DFT results

Task: estimate the PBE+D3(BJ) result for a 2D form of InPN2 (bilayer, one layer rotated by 180°, N at the hollow site).
Answer: calculated E_g 0.00 eV

Q: What does RPBE+D3 give for SiGeS4 (#57) (2/2 superlattice) (remark: doubtful: it includes the strain energy of another functional's geometry)?
A: The E_f is -0.54 eV/atom.

Measurements on SrZrO3 (orthorhombic perovskite, Pnma) find a formation enthalpy of -1768 kJ/mol (powder, 298.15 K, emf third-law analysis combined with binary oxide data).
Q: What does LAK give for cubic SrZrO3 (Pm-3m) (remark: doubtful: it includes the strain energy of another functional's geometry)?
A: The E_f is -3.61 eV/atom.

Task: estimate the PBEsol result for CuPt-ordered In2AsSb (R3m).
Answer: DOS within ~0.4 eV of E_F 0.073 states/eV per atom

Q: What does HSE06 give for a 2D form of BiSbSe3 (2L, θ = 0°, Se aligned over a deeper Se atom) (remark: doubtful)?
A: The E_vac − E_CBM is 4.89 eV.

Q: What does PBEsol give for ScTlSeS (#11) (2/2 superlattice)?
A: The harmonic mean of the directional hole effective masses is 0.251 m_e.

Q: What does PBE give for Cs4LiAgBi2 (#12) (1/1 superlattice)?
A: The E_f is -0.39 eV/atom.

Task: estimate the PBEsol result for Sc2ZrAs2SeS (#47) (1/1 superlattice).
Answer: average nearest-neighbor distance around Se (CN = 4) 2.665 Å

Q: What does PBEsol+D3 give for a sheet of CdCl2 (two layers, turned 180°, Cl over Cl)?
A: The E_vac − E_CBM is 4.32 eV.

Q: What does LDA give for a 2D form of VSSe (remark: doubtful: it includes the strain energy of another functional's geometry)?
A: The E_f is -0.83 eV/atom.

Task: estimate the PET-OMAD-S (machine-learned potential) result for Sc2Ag4MgAl (#129) (2/2 superlattice).
Answer: E_f -0.33 eV/atom

Q: What does revPBE give for MnCoPt3Ni3 (#47) (2/2 superlattice) (remark: doubtful: it includes the strain energy of another functional's geometry)?
A: The E_f is -0.16 eV/atom.

Task: estimate the PBEsol+D3(BJ) result for a 2D form of CuAl2S4 (remark: doubtful).
Answer: work function Φ 6.60 eV

Q: What does rev-vdW-DF2 give for Sn2Ge2SeSTe2 (Pm) (2 + 2 superlattice)?
A: The harmonic mean of the directional hole effective masses is 0.381 m_e.

Q: What does LDA give for NiRuSi4 (#129) (2/2 superlattice)?
A: The DOS within ~0.4 eV of E_F is 0.358 states/eV per atom.

Q: What does MACE-MPA-0 (machine-learned potential) give for Al2AsP (P3m1) (4 + 4 superlattice)?
A: The cell volume per atom is 22.1 Å3/atom.

Q: What does LDA give for a 2D form of SrPbPI (parallel bilayer, Pb-on-I stacking)?
A: The interlayer binding energy E_b of the two sheets is 0.097 J m-2.

Task: estimate the PBE result for CsTaSe3 (#186) (remark: doubtful: it includes the strain energy of another functional's geometry).
Answer: E_f -1.00 eV/atom

Task: estimate the r2SCAN+rVV10 result for a sheet of VPO3 (remark: doubtful: a missing or small moment may come from starting with too little spin, or none).
Answer: calculated E_g 0.30 eV

Q: What does WC give for ScInGaAlO6 (R3) (2 + 2 superlattice)?
A: The cell volume per atom is 10.5 Å3/atom.

Q: What does PBEsol give for CuNiMnIn (#123) (2/2 superlattice)?
A: The DOS within ~0.4 eV of E_F is 0.555 states/eV per atom, the spin polarization around the Fermi energy is -28.08 % and the largest local magnetic moment (spin contribution) is 3.549 Bohr magnetons.

Task: estimate the MACE-MPA-0 (machine-learned potential) result for Mn3Fe3SnGe (#187) (1/1 superlattice).
Answer: compression modulus 89 GPa

Task: estimate the rev-vdW-DF2 result for HfSTe (#156).
Answer: DOS within ~0.4 eV of E_F 0.184 states/eV per atom

In experiments on SnSb (Fm-3m), the volume is 28.79 Å³/atom (diffraction).
Task: estimate the r²SCAN result for tin antimonide (SnSb) (#191) (4/4 superlattice).
Answer: cell volume per atom 28.1 Å3/atom

Task: estimate the GW (G₀W₀@PBE) result for AlGaN2 (P3m1) (1 + 1 superlattice).
Answer: calculated E_g 4.31 eV

Measurements on Cu (Fm-3m) find a density of 8.9 g/cm³ (fcc, 298 K) and a = 3.615 Å (diffraction).
Task: estimate the PBE result for fcc copper.
Answer: density ρ 8.805 g/cm3, mean nearest-neighbour distance 2.569 Å, cell length a 3.633 Å and average nearest-neighbor distance around Cu (CN = 12) 2.569 Å

Task: estimate the rev-vdW-DF2 result for a 2D form of germanium selenide (GeSe) (parallel bilayer, Ge-on-Ge stacking) (remark: doubtful).
Answer: E_vac − E_CBM 4.75 eV

Q: What does PET-MAD-S 1.6 (machine-learned potential) give for Cd2STe (#156)?
A: The cell volume per atom is 30.0 Å3/atom.

Q: What does LDA give for a 2D form of Bi2SeTe2 (double layer, interlayer rotation 180°, Te–Te eclipsed across the interface)?
A: The ionization potential is 5.35 eV.

Q: What does r²SCAN give for Ti2TaNbSi2Ge2 (#25) (1/1 superlattice)?
A: The DOS within ~0.4 eV of E_F is 0.477 states/eV per atom.

Task: estimate the Stillinger-Weber (force field) result for Zn2SeTe (#156).
Answer: cell volume per atom 25.6 Å3/atom

Task: estimate the LDA result for Co2PdPtNi2 (#156) (1/1 superlattice).
Answer: DOS within ~0.4 eV of E_F 1.271 states/eV per atom, spin polarization around the Fermi energy -59.68 % and largest local magnetic moment (spin contribution) 1.762 Bohr magnetons